* Mn3Ga, (10-10) surface slab, with a thickness of about 9 Å: DFT (PBEsol) (remark: not the ground state; doubtful: the cells may be in different spin or electronic states, so their differences needn't come from the stated change) mean distance to the nearest neighbour 2.463 Å, height between the outermost atoms 7.526 Å
* Bi2Sb2S3 (R-3m): r2SCAN+D3(BJ) lattice constant a 4.104 Å, lattice constant c 39.76 Å
* BaTl2S2 (R-3m): r2SCAN+rVV10 bulk modulus 29 GPa
* Pt8Zn3 (C2/m): PET-OMAD-S (machine-learned potential) elastic Debye temperature 238.8 K
* WFeCo2 (P4/mmm), titanium atom occupying a tungsten lattice site, 1-in-8 replacement: r2SCAN meta-GGA lattice constant a 3.532 Å, lattice constant c 3.613 Å, mean distance from the doped site to its 12 nearest neighbours 2.529 Å, change in volume per atom -0.134 %
* TiRh6Al5(010) slab (Cmmm), 19.0-Å-thick slab: r2SCAN meta-GGA density of states within about 0.2 eV of the Fermi level 0.409 states/eV per atom
* Ti3RuZn2, (101) film, about 9 Å thick ({310} on the underlying cubic axes): DFT (PBEsol) work function 3.87 eV
* Zr2NbPt9 (P4/mmm), Zn substituting for Pt (site 2 of 4), 1 in 18: optPBE-vdW (remark: doubtful: it includes the strain energy of another functional's geometry) substitution energy 1.67 eV
* Pt2Sn3 (P63/mmc), V substituting for Sn (6-fold site), 5.56% V: PBEsol+DMFT largest lasting moment of a d shell in the paramagnet 2.902 μB, largest instantaneous moment of a d shell 3.160 μB
* Zr3TiCu2Au6 (I4mm): r2SCAN meta-GGA formation energy -0.49 eV/atom
* niobium(II) sulfide (P-3m1), silver atom occupying a niobium lattice site, 1-in-18 replacement: r2SCAN+SOC (remark: doubtful: it includes the strain energy of another functional's geometry) substitution energy 1.64 eV
* thortveitite (Sc2Si2O7) (C2/m), Ta substituting for Sc, 1 in 6: DFT-LDA (remark: doubtful: the moment doesn't fit the electron count, so bands are partly filled on this k-mesh) net spin moment of the cell 1.899 μB, largest spin moment on one atom 1.139 μB
* copper(II) aluminate (I4_1/amd), gold atom occupying a copper lattice site, 1-in-4 replacement: r2SCAN meta-GGA (remark: doubtful: the run may have ended in a false, metastable or unconverged electronic or spin state) density of states within about 0.4 eV of the Fermi level 0.275 states/eV per atom, spin polarisation near the Fermi level -37.66 %, net spin moment of the cell 2.901 μB, largest spin moment on one atom 0.676 μB
* Hf2PSe (R3m), (11-20) surface, 7.2 Å film: HSE06 hybrid DFT density of states within about 0.2 eV of the Fermi level 0.271 states/eV per atom
* YMnFeSi2 (I-4m2): HSE06 hybrid DFT calculated band gap 0.00 eV
* WMoGeSi3 (P4/mmm), tantalum atom occupying a tungsten lattice site (next to 2 Ge and 8 Si), 1-in-8 replacement: HISS density of states within about 0.4 eV of the Fermi level 0.110 states/eV per atom
* Ba3Mg2Zn(110) slab (P4/mmm), 11.6-Å-thick slab: HSE06 hybrid DFT work function 2.42 eV
* AgAlO2 (P63/mmc): DFT (PBEsol) volume 11.0 Å³/atom; vs experiment: volume = 11.09 Å³/atom (diffraction)
* Cd3ZnS4 (Amm2), neutral Cd vacancy (site 1 of 2), 32-atom cell: r2SCAN meta-GGA mean outward shift of the defect site's first shell of neighbours -0.070 Å, largest shift of a host atom 0.262 Å
* Mn2Ge, (10-10) surface slab, ≈14 Å thick, Mn → Ti substitution at the outermost Mn sites: r2SCAN meta-GGA (remark: doubtful) net magnetic moment 1.74 μB/atom
* Hf2TiC3 (P-3m1), neutral Hf vacancy (site 2 of 2), 48-atom cell: DFT (PBEsol) density of states within about 0.4 eV of the Fermi level 0.261 states/eV per atom
* silver gallium ditelluride(11-20) slab (R3m), 4.4-Å-thick slab: r2SCAN+SOC surface energy 0.13 J/m2
* Mg2RhAu(110) slab (Fm-3m), 8.9-Å-thick slab: PET-OMAD-S (machine-learned potential) surface energy 1.14 J/m2
* ZrV2O7 (Pa-3), La substituting for Zr, 1 in 4: MS0 (remark: doubtful: it includes the strain energy of another functional's geometry) substitution energy 2.70 eV